Computed values

crystal  space group  system  experiment  functional  remark  result
Zr3CN2  #12  C2/m-ordered, unlike-pair fraction 44%  -  TPSS  doubtful: it includes the strain energy of another functional's geometry  formation energy -1.62 eV/atom
Ba2RuSnO6  #123  -  -  revTPSS  not the ground state; doubtful  degree of spin polarisation around E_F -62.46 %
CaSnZr2O6  #123  -  -  PBE  -  CBM effective mass 0.72 mₑ
LiFe6Ge3Si  #160  -3.6% uniaxial deformation along [0001]  -  PBEsol  -  density of states within about 0.4 eV of the Fermi energy 0.790 states/eV per atom; degree of spin polarisation around E_F -45.48 %; largest single-site spin moment (m_max) 1.717 Bohr magnetons
PdPtSbPb  #156  -  -  PBEsol  -  density of states within about 0.2 eV of the Fermi energy 0.484 states/eV per atom; ⟨v_F⟩ 7.293 10⁵ m/s
tetragonal lead titanate  -  (001) biaxial strain, ε_∥ = +1%, ε_⊥ = 0  -  PBE0  -  calculated E_g (direct) 4.682 eV
W3NbGeSi7  #107  -  -  PET-OMAD-S (machine-learned potential)  -  bulk modulus B_0 198 GPa
cubic double perovskite Ba2BiTaO6  -  -  -  PBE  -  CBM effective mass 0.61 mₑ
ZrTiSi2  Pmmm  -  -  PBEsol  -  density of states within about 0.2 eV of the Fermi energy 0.525 states/eV per atom; ⟨v_F⟩ 4.407 10⁵ m/s
Ta2NbGe6  #21  under biaxial strain of +2% in the (010) plane  -  PBEsol  -  longest Ta bond length in the first coordination shell 2.908 angstrom; strain component in the direction normal to (010) -0.921 %
yttrium tantalate (YTaO4)  #119  -  YTaO4 (C2/c): band gap = 5.0 eV (transmittance)  GW (G0W0@PBEsol)  -  calculated E_g (direct) 4.619 eV
InGaAlSb3  P3m1  -  -  PET-OMat-S (machine-learned potential)  without LO-TO splitting  maximum zone-center phonon frequency (no LO-TO splitting) 303 1/cm
ordered LiTa0.5Nb0.5O3  #148  -  -  WC  -  calculated E_g (direct) 2.924 eV
Fe6PtPd5  #123  -  -  PBE  -  density of states within about 0.4 eV of the Fermi energy 0.773 states/eV per atom; degree of spin polarisation around E_F -57.89 %; largest single-site spin moment (m_max) 2.947 Bohr magnetons
Nb2TaVO8  #35  -  -  PET-OMat-S (machine-learned potential)  not the ground state  G_H 76.46 GPa; isotropic Young's modulus in the Voigt–Reuss–Hill (VRH) scheme 201.0 GPa
WS3  P4/nmm  -  -  r²SCAN  doubtful: it includes the strain energy of another functional's geometry  structural energy difference relative to the P6/mmm form -57.31 meV per atom
BaZrTe6  #38  under biaxial strain of +1.5% in the (001) plane  -  PBE+D3(BJ)  doubtful  density of states within about 0.2 eV of the Fermi energy 0.396 states/eV per atom
TiCoCu2  P4mm  at 1.5 GPa  -  PBEsol  -  cell volume per atom 12.0 Å³/atom
Zr2HfC3  #139  fixed Zr2TaC3 cell  -  PBE  -  ρλ along the c-axis 31.75 10⁻¹⁶ Ω m²
double perovskite MgLa2TiO6  -  under an applied pressure of 6 GPa  -  PBE  -  longest O bond length in the first coordination shell 2.060 angstrom; volume change -3.817 %
Y2HfTiO7  #8  -  -  PBE  -  formation energy -3.34 eV/atom
ordered Rb0.5Na0.5PbBr3  #123  -  -  LDA  -  hole effective mass m_h* harmonically averaged over directions 0.109 mₑ
Ga2AlSb3  P3m1  -1.6% biaxial strain in the (0001) plane  -  PET-OMAD-S (machine-learned potential)  -  cell volume per atom 28.0 Å³/atom
TaNiAl2  #139  fixed TaNiGa2 cell  -  PBEsol  -  density of states within about 0.2 eV of the Fermi energy 0.984 states/eV per atom; ⟨v_F⟩ 2.330 10⁵ m/s; largest single-site spin moment (m_max) 0.000 Bohr magnetons
ScAlN2  R-3m  -0.5% biaxial strain in the (10-10) plane  -  PBEsol  doubtful  CBM effective mass 0.35 mₑ
LiZn5O3F5  #160  -  -  PBEsol  -  ρ_calc 4.982 g cm⁻³; mean NN distance 1.976 angstrom; lattice parameter a 6.104 angstrom; unit cell dimension c 14.78 angstrom; mean first-shell distance ⟨R⟩ for the Zn site 2.071 angstrom
germanium carbide (GeC)  #166  -  -  PBE  -  bulk modulus B_0 149 GPa
EuSnNSb  #156  -  -  PBE  -  formation energy -0.02 eV/atom
InScO3  #155  -  -  HSE06  -  calculated band gap 4.49 eV
W2Mo  #67  under biaxial strain of +2.4% in the (001) plane  -  PET-MAD-S 1.6 (machine-learned potential)  -  E_strain 21.42 meV per atom; ⟨σ_∥⟩ (tension positive) 8.730 GPa
ordered Hf0.25Ti0.75Si  #6  -  -  PBEsol  -  formation energy -0.84 eV/atom
SnZnSe2  #187  -  -  r2SCAN+rVV10  -  cell volume per atom 30.4 Å³/atom